Task: estimate the r2SCAN result for the (30-31) surface of BaPt5 (P6/mmm).
Answer: surface energy σ 1.45 J m-2

Experimentally, Sc2Si2O7 (C2/m) has a density of 3.39 g/cm³.
Q: What does r²SCAN+rVV10 give for thortveitite-type scandium disilicate?
A: The mass per unit volume is 3.41 g/cm3, the energy relative to competing phases is -34 meV/atom and the cohesive energy per atom is 6.95 eV atom⁻¹.

Q: What does r2SCAN give for CsFe4As2 (R-3m, #166)?
A: The mass per unit volume is 6.11 g/cm3, the energy relative to competing phases is 59 meV/atom, the cohesive energy per atom is 3.81 eV atom⁻¹ and the total density of states (TDOS) at EF is 0.35 per eV per atom.

Task: estimate the r2SCAN result for LuNi2 Laves phase (Fd-3m, #227).
Answer: spin polarization of the current (negative for minority spin) 0.00 %, ωp,min over all directions 3.33 eV, largest principal plasma frequency 3.33 eV, resistivity–mean free path product 15.5 10⁻¹⁶ Ω m², resistivity–mean free path product along the most favorable axis 15.5 10⁻¹⁶ Ω m² and ρλ along the worst axis 15.5 10⁻¹⁶ Ω m²

Experimentally, K2AgAs (C2221) has a volume of 29.86 Å³/atom (diffraction).
Q: What does HSE06 give for K2AgAs (Cmcm, #63)?
A: The atomic volume is 30.5 Å3/atom.

Q: What does r²SCAN+rVV10 give for Ti2Ge (P-62m, #189)?
A: The mass per unit volume is 5.78 g/cm3, the energy relative to competing phases is -4 meV/atom, the cohesive energy per atom is 5.32 eV atom⁻¹ and the total density of states (TDOS) at EF is 0.53 per eV per atom.

Task: estimate the r2SCAN result for a (100) slab of AgAsSe (Pnma, #62).
Answer: WF 4.69 eV

Task: estimate the r2SCAN result for a (101) slab of wittichenite BiCu3S3 (remark: perhaps lowered by a distortion).
Answer: surface energy σ 0.36 J m-2

Q: What does r2SCAN give for Y2CTe (P6_3/mmc, #194)?
A: The formation enthalpy is -1.09 eV atom⁻¹.

Q: What does r²SCAN with the RPA's correction give for AuHg (P63/mmc)?
A: The RPA-corrected average energy of a set of vacancies is 1.00 eV.

Q: What does PBEsol give for a (211) slab of La3TiO (Pm-3m, #221)?
A: The surface energy σ is 1.11 J m-2.

Task: estimate the HSEsol result for Pb7CrSn8Te16 (P1, #1).
Answer: atomic volume 31.8 Å3/atom

Task: estimate the r²SCAN+U result for Ca3Co16SnO32 (R3m, #160).
Answer: magnetic moment 0.00 μB per atom

Q: What does r²SCAN+rVV10 give for Zr6FeAl2 (P-62m, #189)?
A: The largest local moment is 1.41 Bohr magnetons, the net magnetization is 0.00 T, the Fermi-level spin polarization magnitude is 0.00 % and the magnetic energy difference ΔE = E_other − EFM (lowest-energy other order) is -16 meV per magnetic atom.

Task: estimate the r2SCAN result for Cu6ZrO8 (Fm-3m, #225).
Answer: computed VBM–CBM gap 0.49 eV

Task: estimate the HSE06 result for CaMg28CoCr2O32 (Fmm2).
Answer: atomic volume 9.5 Å3/atom

Q: What does r²SCAN+U give for Ca3Fe2Re2O12 (P1, #1)?
A: The formation enthalpy is -2.35 eV atom⁻¹.

Q: What does r2SCAN give for a (010) slab of La2Cu3 (Cmcm, #63)?
A: The WF is 2.66 eV.

Task: estimate the PBEsol result for CaHf15Si16 (Cm).
Answer: B0 151 GPa

Task: estimate the r2SCAN result for a neutral N-site vacancy in Zr2TiN (Immm, #71) (under nitrogen-rich conditions).
Answer: defect formation enthalpy ΔHf 4.86 eV

Q: What does r2SCAN give for the (0001) surface of Sc2Ir3Al (P-3m1)?
A: The WF is 3.64 eV.

Q: What does the study of doping limits (r²SCAN, against HSE06's band edges) give for tricalcium disilicate (Ima2, #46)?
A: The n-type doping limit below the CBM is 0.72 eV and the p-type doping limit above the VBM is 1.28 eV.

Q: What does r2SCAN give for a (0001) slab of hexagonal chromium disilicide (non-spin-polarized)?
A: The surface energy σ is 2.00 J m-2.

Q: What does r2SCAN give for a (010) slab of Ca3Al3N5 (P-1, #2)?
A: The surface energy σ is 1.49 J m-2.

Q: What does r²SCANh give for Ge7MoTe16 (C2, #5)?
A: The computed VBM–CBM gap is 0.71 eV.

Task: estimate the r2SCAN result for a (0001) slab of Zr5C4 (R-3m, #166).
Answer: WF 3.66 eV

Task: estimate the the study of a defect (r²SCAN+rVV10, against HSE06's band edges) result for As on Te's site in Cd7ZnTe8 (F-43m).
Answer: defect formation energy (DFE) with EF at the center of the band gap, under defect-favoring growth conditions 0.47 eV and E_form (lowest-energy defect site, midgap EF, growth conditions favouring the defect) 0.42 eV

Task: estimate the r2SCAN result for BaZr4S8 (R-3m, #166).
Answer: magnetic moment 0.00 μB per atom

Task: estimate the r²SCAN+rVV10 result for Ba2SrI6 (P-62m, #189).
Answer: modulus of elasticity in shear 13 GPa and E 33 GPa

Task: estimate the r2SCAN result for Na12Ba (I4/mmm, #139).
Answer: mass per unit volume 1.31 g/cm3, energy relative to competing phases 11 meV/atom, cohesive energy per atom 1.15 eV atom⁻¹ and total density of states (TDOS) at EF 0.57 per eV per atom

Task: estimate the RPBE result for a (010) slab of Mn3FeGe2 (Ibam, #72).
Answer: ΔE_H (RPBE) 0.22 eV, ΔE_S (RPBE) -0.92 eV and RPBE adsorption energy of H relative to that of S 1.14 eV

Q: What does r2SCAN give for YCuIn (P-62m, #189)?
A: The formation enthalpy is -0.50 eV atom⁻¹.